First-principles data

When YAl2N3 in P-3m1 (cell parameters taken from YSc2N3) is calculated with DFT (PBE), the elastic stiffness constant C11 is 210.8 GPa, the elastic stiffness constant C12 is 58.66 GPa, the elastic stiffness constant C13 is -17.07 GPa, the elastic stiffness constant C33 is 304.0 GPa and the elastic stiffness constant C44 is 44.48 GPa.

When CsKMgSe2 in P-4m2 is calculated with MACE-MPA-0 (machine-learned potential), the elastic stiffness constant C11 is 12.79 GPa, the elastic stiffness constant C12 is 39.10 GPa, the elastic stiffness constant C13 is 14.70 GPa, the elastic stiffness constant C33 is 39.42 GPa and the elastic stiffness constant C44 is 6.41 GPa.

We ran SevenNet-0 (machine-learned potential) on Pt2ReGa in Fm-3m (remark: doubtful: the cell is unstable against strain in DFT) and found that its elastic stiffness constant C11 is 165.6 GPa, its elastic stiffness constant C12 is 242.8 GPa and its elastic stiffness constant C44 is -198.0 GPa.

When barium zincate (BaZnO2) in P3m1 (pressure: 0.5 GPa) is calculated with CHGNet 0.3.0 (machine-learned potential), the elastic stiffness constant C11 is -72.67 GPa, the elastic stiffness constant C12 is 195.3 GPa, the elastic stiffness constant C13 is 67.44 GPa, the elastic stiffness constant C33 is 119.5 GPa and the elastic stiffness constant C44 is -0.99 GPa.

We ran MACE-MPA-0 (machine-learned potential) on GeNbCSn in P3m1 and found that its elastic stiffness constant C11 is 98.21 GPa, its elastic stiffness constant C12 is 80.93 GPa, its elastic stiffness constant C13 is 66.93 GPa, its elastic stiffness constant C33 is 100.5 GPa and its elastic stiffness constant C44 is -12.70 GPa.

When LiBr2F in P4/mmm is calculated with PET-MAD-S 1.6 (machine-learned potential) (remark: doubtful: the cell is unstable against strain in DFT), the elastic stiffness constant C11 is 64.69 GPa, the elastic stiffness constant C12 is -3.33 GPa, the elastic stiffness constant C13 is 9.72 GPa, the elastic stiffness constant C33 is 86.89 GPa and the elastic stiffness constant C44 is -7.03 GPa.

When Pt8Bi2Te in P4/mmm is calculated with SevenNet-0 (machine-learned potential), the elastic stiffness constant C11 is 168.1 GPa, the elastic stiffness constant C12 is 142.1 GPa, the elastic stiffness constant C13 is 129.5 GPa, the elastic stiffness constant C33 is 173.8 GPa and the elastic stiffness constant C44 is -0.66 GPa.

We ran GFN1-xTB (tight binding) on HfSi5C6 in P3m1 and found that its elastic stiffness constant C11 is 344.3 GPa, its elastic stiffness constant C12 is 110.5 GPa, its elastic stiffness constant C13 is 78.90 GPa, its elastic stiffness constant C33 is 358.1 GPa and its elastic stiffness constant C44 is -3.06 GPa.

When RbS4I in F-43m is calculated with MACE-MPA-0 (machine-learned potential), the elastic stiffness constant C11 is -33.91 GPa, the elastic stiffness constant C12 is 21.60 GPa and the elastic stiffness constant C44 is -4.95 GPa.

When Li2BC2 in I4/mmm is calculated with PET-MAD-S 1.6 (machine-learned potential) (remark: doubtful: the cell is unstable against strain in DFT), the elastic stiffness constant C11 is 23.39 GPa, the elastic stiffness constant C12 is 77.32 GPa, the elastic stiffness constant C13 is 40.34 GPa, the elastic stiffness constant C33 is 227.4 GPa and the elastic stiffness constant C44 is 2.06 GPa.

When CoAgAl2 in P4mm is calculated with MACE-MPA-0 (machine-learned potential), the elastic stiffness constant C11 is 112.5 GPa, the elastic stiffness constant C12 is 125.6 GPa, the elastic stiffness constant C13 is 90.66 GPa, the elastic stiffness constant C33 is 146.8 GPa and the elastic stiffness constant C44 is 78.35 GPa.

When TaWAl6 in P4/mmm is calculated with PET-OMat-S (machine-learned potential), the elastic stiffness constant C11 is 124.6 GPa, the elastic stiffness constant C12 is 131.0 GPa, the elastic stiffness constant C13 is 113.8 GPa, the elastic stiffness constant C33 is 151.9 GPa and the elastic stiffness constant C44 is 89.54 GPa.

When cobalt (Co) in Fm-3m is calculated with DFT (PBEsol) (remark: doubtful), the elastic stiffness constant C11 is 326.0 GPa, the elastic stiffness constant C12 is 192.5 GPa, the Voigt-Reuss-Hill Poisson ratio ν_VRH is 0.293 and the polycrystalline P-wave velocity is 6.421 km s⁻¹. In the lab, it shows a C11 of 225 GPa (298 K), a C12 of 160 GPa (298 K) and a Poisson's ratio of 0.337 (β (fcc), 298 K). In the lab, Co (P63/mmc) shows a longitudinal speed of sound of 5.73 km/s (polycrystal).

When sodium oxide (Na2O) in Pn-3m is calculated with DFT-LDA, the elastic stiffness constant C11 is 30.98 GPa, the elastic stiffness constant C12 is 39.60 GPa and the elastic stiffness constant C44 is 14.47 GPa.

When RuNi2Sn in Fm-3m is calculated with MACE-MPA-0 (machine-learned potential), the elastic stiffness constant C11 is 159.7 GPa, the elastic stiffness constant C12 is 196.6 GPa and the elastic stiffness constant C44 is 84.45 GPa.

We ran PET-OMat-S (machine-learned potential) on Mn2AuAl in P4/mmm and found that its elastic stiffness constant C11 is 90.18 GPa, its elastic stiffness constant C12 is 138.2 GPa, its elastic stiffness constant C13 is 89.34 GPa, its elastic stiffness constant C33 is 164.9 GPa, its elastic stiffness constant C44 is 66.14 GPa and its largest normal-mode wavenumber at the simulation cell's Brillouin-zone center is 271.5 cm^-1.

When Pt2P in Fm-3m is calculated with DFT (PBEsol) (remark: doubtful: the cell is unstable against strain in DFT), the elastic stiffness constant C11 is 115.3 GPa, the elastic stiffness constant C12 is 268.4 GPa and the elastic stiffness constant C44 is 36.25 GPa.

We ran DFT-LDA on YAl4GaN6 in P3m1 (remark: doubtful: the cell is unstable against strain in DFT) and found that its elastic stiffness constant C11 is 321.8 GPa, its elastic stiffness constant C12 is 115.8 GPa, its elastic stiffness constant C13 is 106.0 GPa, its elastic stiffness constant C33 is 348.4 GPa and its elastic stiffness constant C44 is -100.8 GPa.

We ran SevenNet-0 (machine-learned potential) on CdZnNI in R3m and found that its elastic stiffness constant C11 is 69.30 GPa, its elastic stiffness constant C12 is 55.16 GPa, its elastic stiffness constant C13 is 3.75 GPa, its elastic stiffness constant C33 is 11.56 GPa and its elastic stiffness constant C44 is -0.43 GPa.

We ran MACE-MPA-0 (machine-learned potential) on indium suboxide (In2O) in Pn-3m and found that its elastic stiffness constant C11 is 40.23 GPa, its elastic stiffness constant C12 is 35.55 GPa and its elastic stiffness constant C44 is -5.21 GPa.

We ran DFT (PBEsol) on TaGe in F-43m (remark: doubtful: the cell is unstable against strain in DFT) and found that its elastic stiffness constant C11 is 104.9 GPa, its elastic stiffness constant C12 is 93.83 GPa and its elastic stiffness constant C44 is -15.24 GPa.

When SrGeTeSe6 in P312 is calculated with SevenNet-0 (machine-learned potential), the elastic stiffness constant C11 is 43.07 GPa, the elastic stiffness constant C12 is 42.23 GPa, the elastic stiffness constant C13 is 23.16 GPa, the elastic stiffness constant C33 is 32.50 GPa and the elastic stiffness constant C44 is 5.54 GPa.

We ran DFT (PBEsol) on LuTlTe2 in I4/mcm (remark: doubtful: the cell is unstable against strain in DFT) and found that its elastic stiffness constant C11 is 35.83 GPa, its elastic stiffness constant C12 is 9.04 GPa, its elastic stiffness constant C13 is 14.83 GPa, its elastic stiffness constant C33 is 71.33 GPa and its elastic stiffness constant C44 is -14.53 GPa.

We ran MACE-MPA-0 (machine-learned potential) on Sc2O2S in I4/mmm (remark: doubtful: the cell is unstable against strain in DFT) and found that its elastic stiffness constant C11 is 234.7 GPa, its elastic stiffness constant C12 is 48.85 GPa, its elastic stiffness constant C13 is 32.63 GPa, its elastic stiffness constant C33 is 182.9 GPa and its elastic stiffness constant C44 is -9.26 GPa.

We ran PET-MAD-S 1.6 (machine-learned potential) on CaZnSeTe in R3m and found that its elastic stiffness constant C11 is 18.08 GPa, its elastic stiffness constant C12 is 93.58 GPa, its elastic stiffness constant C13 is 30.03 GPa, its elastic stiffness constant C33 is 88.57 GPa and its elastic stiffness constant C44 is -27.29 GPa.

When cuprite-type silver oxide is calculated with DFT (PBEsol) (remark: doubtful), the elastic stiffness constant C11 is 87.70 GPa, the elastic stiffness constant C12 is 87.52 GPa and the elastic stiffness constant C44 is -3.47 GPa.

We ran PET-OMat-S (machine-learned potential) on RbGaTe2 in P63/mmc and found that its elastic stiffness constant C11 is 12.25 GPa, its elastic stiffness constant C12 is 52.20 GPa, its elastic stiffness constant C13 is 15.55 GPa, its elastic stiffness constant C33 is 53.96 GPa and its elastic stiffness constant C44 is 9.22 GPa.

We ran PET-MAD-S 1.6 (machine-learned potential) on Cu2PbGeSe4 in I-4 and found that its elastic stiffness constant C11 is 62.45 GPa, its elastic stiffness constant C12 is 45.65 GPa, its elastic stiffness constant C13 is 48.36 GPa, its elastic stiffness constant C33 is 66.40 GPa and its elastic stiffness constant C44 is -26.20 GPa.

When AgTlSe2 in I-4m2 is calculated with SevenNet-l3i5 (machine-learned potential) (remark: doubtful: it relaxed to a cell whose proportions differ from the given one's by over 8%), the elastic stiffness constant C11 is 39.42 GPa, the elastic stiffness constant C12 is 37.72 GPa, the elastic stiffness constant C13 is 39.92 GPa, the elastic stiffness constant C33 is 51.69 GPa and the elastic stiffness constant C44 is -0.77 GPa.

We ran r2SCAN+rVV10 on nickel (Ni) in I4/mmm (remark: doubtful: the cell is unstable against strain in DFT) and found that its elastic stiffness constant C11 is 192.2 GPa, its elastic stiffness constant C12 is 276.8 GPa, its elastic stiffness constant C13 is 169.4 GPa, its elastic stiffness constant C33 is 375.9 GPa and its elastic stiffness constant C44 is 152.6 GPa.

We ran SevenNet-l3i5 (machine-learned potential) on Co3Cu3Sn2 in R-3m and found that its elastic stiffness constant C11 is 240.3 GPa, its elastic stiffness constant C12 is 156.6 GPa, its elastic stiffness constant C13 is 115.2 GPa, its elastic stiffness constant C33 is 273.9 GPa and its elastic stiffness constant C44 is 14.80 GPa.

When potassium metaphosphate (KPO3) in R3m (pressure: 2 GPa) is calculated with DFT (PBEsol), the elastic stiffness constant C11 is 61.90 GPa, the elastic stiffness constant C12 is 18.81 GPa, the elastic stiffness constant C13 is 10.66 GPa, the elastic stiffness constant C33 is 30.64 GPa and the elastic stiffness constant C44 is 6.13 GPa.